Simulation summary

formula & space group & system & method & remark & volume [Å³ per atom] & measured \\
\hline
orthorhombic Cu₂GeTe₃ (copper germanium telluride) & Imm2, No. 44 & +2% biaxial strain in the (010) plane & PBEsol & - & 27 & - \\
Li3AsSe3S & Cm & - & PBEsol & - & 22 & - \\
cubic InRh₂Li & Fm3̄m, No. 225 & - & PBEsol+D3(BJ)-ATM & - & 14 & - \\
tetragonal NiB (nickel monoboride) & I4₁/amd, No. 141 & - & PBEsol & - & 8 & NiB (Cmcm): volume 8.02 Å³/atom (diffraction) \\
trigonal InGa₂As₃ & P3m1, No. 156 & - & PBEsol & - & 24 & - \\
cubic MnAl (manganese aluminum) & Pm3̄m, No. 221 & +0.8% biaxial strain in the (110) plane & r²SCAN & - & 14 & - \\
Nb4B2SnO & P-6m2 & - & SOGGA & - & 14 & - \\
triclinic SnAgF₆ & P1̄, No. 2 & -1.5% biaxial strain in the (001) plane & r²SCAN & doubtful: two programs disagree under PBEsol & 14 & unstrained SnAgF6 (P-1): volume 14.73 Å³/atom (diffraction) \\
Sc2ZrSe4 & Cmmm & - & PET-OMat-S (machine-learned potential) & - & 23 & - \\
orthorhombic ordered Cd₀.₂₅Zn₀.₇₅Se₀.₇₅Te₀.₂₅ & Pmm2, No. 25 & -1.2% uniaxial strain along [010] & r2SCAN-L & - & 26 & - \\
tetragonal ordered YOBr₀.₅I₀.₅ & P4mm, No. 99 & - & r2SCAN+D3(BJ)-ATM & - & 22 & - \\
rhombohedral ordered In₀.₄Ga₀.₂Al₀.₄Sb & R3m, No. 160 & at 1 GPa & PBEsol & - & 31 & - \\
Zr2S & P63/mmc & -1.5% uniaxial strain along [0001] & HSE06 & - & 20 & - \\
tetragonal AgRhCa₂N & P4/mmm, No. 123 & - & LDA & - & 18 & - \\
cubic AlPtHfLi & F4̄3m, No. 216 & - & LAK & - & 16 & - \\
trigonal ordered Zr₁.₅Ti₀.₅NbN₃ & P3m1, No. 156 & - & r2SCAN+SOC & - & 11 & - \\